Simulation summary

r2SCAN run on ordered Sn0.5Ge0.5O2 (P2/c, monoclinic), -1.2% biaxial strain in the (100) plane finished: static dielectric constant = 12.7
rev-vdW-DF2 run on MnP-type FeP (Pnma) finished: density of states within about 0.4 eV of the Fermi level = 0.483 states/eV per atom, largest spin moment on one atom = 0.611 μB; vs observed: ordered moment = 0.46 μB (MnP-type orthorhombic, helimagnetic, for Fe, neutron diffraction)
MACE-MPA-0 (machine-learned potential) run on LaPdBiSb (lanthanum palladium bismuth antimonide) (P4/nmm, tetragonal) finished: volume = 27.0 Å³/atom
PBE+D3(BJ) run on Bi2Te3 (bismuth telluride), two-dimensional crystal finished: electron affinity = 4.35 eV